1. SrMg<sub>5</sub>P<sub>4</sub> (P-3m1, No. 164): HSE06 calculated band-gap energy 1.89 eV
2. U<sub>2</sub>Pd<sub>2</sub>Sn (100) (P4/mbm, No. 127), d<sub>slab</sub> = 11.2 Å: PBEsol calculated band-gap energy 0.00 eV [experimental value: bulk U2Pd2Sn (P4/mbm): band gap 0 eV (a metal, no gap)]
3. ZrPdNiSn (110) (F-43m, No. 216), d<sub>slab</sub> = 6.8 Å: HSE06 calculated band-gap energy 0.00 eV
4. Ta<sub>4</sub>Cr (100) (I4/m, No. 87), d<sub>slab</sub> = 3.6 Å: PBEsol calculated band-gap energy 0.00 eV
5. MgCd3Zn2Te2S4 (Cm): r²SCAN calculated band-gap energy 1.17 eV
6. MgHg<sub>2</sub>Te<sub>3</sub> (Imm2, No. 44): HLE16 calculated band-gap energy 0.81 eV
7. Hf<sub>5</sub>MoFe<sub>4</sub> (P4/mmm, No. 123): r2SCAN+rVV10 calculated band-gap energy 0.00 eV
8. In2AlSb3 (Pmmn), (100) surface, 12.5 Å film: r²SCAN calculated band-gap energy 0.00 eV
9. PtPd<sub>2</sub>Cu (001) (Cmcm, No. 63), d<sub>slab</sub> = 7.6 Å: HSE12s calculated band-gap energy 0.00 eV
10. Al<sub>3</sub>B<sub>2</sub>P<sub>4</sub>As (010) (Cm, No. 8), d<sub>slab</sub> = 7.1 Å: HISS+SOC calculated band-gap energy 1.92 eV
11. SrPuO<sub>4</sub> (R-3m, No. 166): PBEsol+SOC (remark: doubtful) calculated band-gap energy 0.00 eV
12. BaPt2CuGa4 (R-3m): r²SCAN calculated band-gap energy 0.00 eV
13. CaHg<sub>2</sub> (P6/mmm, No. 191): HSE06 calculated band-gap energy 0.00 eV
14. BaCuSi (11-20) (P-6m2, No. 187), d<sub>slab</sub> = 10.3 Å: HSE06 calculated band-gap energy 0.00 eV
15. AlNiIrY$_2$(1 0 0) surface (Imm2, orthorhombic), t$_{film}$ = 4.1 Å: HSE06 calculated band-gap energy 0.00 eV
16. BiGaO<sub>3</sub> (001) (P2<sub>1</sub>/c, No. 14), d<sub>slab</sub> = 7.5 Å: r2SCAN+rVV10 calculated band-gap energy 3.58 eV
17. Pd<sub>7</sub>SnGe<sub>2</sub> (100) (I4/mmm, No. 139), d<sub>slab</sub> = 4.0 Å: r2SCAN+SOC calculated band-gap energy 0.00 eV
18. Sc2TeS (R3m), (11-20) surface, 7.5 Å film: WC calculated band-gap energy 0.00 eV
19. Ir<sub>3</sub>S<sub>2</sub>Te<sub>4</sub> (C2/m, No. 12): MS1 calculated band-gap energy 0.00 eV
20. Ag3Al7 (C2/m), (110) surface, 5.8 Å film: HSE06 calculated band-gap energy 0.00 eV
21. gallium(III) antimonide (I-4m2, No. 119): vdW-DF3-opt2 calculated band-gap energy 0.00 eV [experimental value: GaSb (phase not stated): band gap 0.7 eV (single crystal, 298 K, E0 transition, optical measurement)]
22. Pt<sub>2</sub>GeBi (010) (Pbcm, No. 57), d<sub>slab</sub> = 10.9 Å: HSE12 calculated band-gap energy 0.00 eV
23. CuInGa<sub>3</sub> (010) (P2<sub>1</sub>/m, No. 11), d<sub>slab</sub> = 3.9 Å: HSEsol calculated band-gap energy 0.00 eV
24. tungsten dinitride (11-20) (P6<sub>4</sub>22, No. 181), d<sub>slab</sub> = 6.8 Å: PBEsol calculated band-gap energy 0.00 eV
25. Ti<sub>2</sub>WGe<sub>2</sub> (100) (P4/mbm, No. 127), d<sub>slab</sub> = 13.2 Å: PBEsol calculated band-gap energy 0.00 eV
26. BaCu<sub>2</sub>GaS<sub>4</sub> (100) (I-42m, No. 121), d<sub>slab</sub> = 15.8 Å: HSE12 calculated band-gap energy 0.00 eV
27. MnFe<sub>2</sub>Ni<sub>2</sub> (P4/mmm, No. 123): PBEsol+DMFT calculated band-gap energy 0.00 eV
28. Au<sub>5</sub>Cu<sub>4</sub>Ga<sub>2</sub> (100) (C2/m, No. 12), d<sub>slab</sub> = 8.5 Å: r²SCAN calculated band-gap energy 0.00 eV
29. barium tungsten oxide (001) (P2<sub>1</sub>/m, No. 11), d<sub>slab</sub> = 7.3 Å: PBEsol calculated band-gap energy 2.51 eV
30. Mg<sub>4</sub>Ag<sub>3</sub>Sn (11-20) (R-3m, No. 166), d<sub>slab</sub> = 9.5 Å: r²SCAN calculated band-gap energy 0.00 eV
31. MgY<sub>2</sub>F<sub>8</sub> (001) (C2/m, No. 12), d<sub>slab</sub> = 4.3 Å: PBEsol calculated band-gap energy 7.29 eV
32. cadmium(II) telluride (110) (Pbca, No. 61), d<sub>slab</sub> = 9.0 Å: PBEsol calculated band-gap energy 1.32 eV [experimental value: bulk CdTe (phase not stated): band gap 1.5 eV (unstressed)]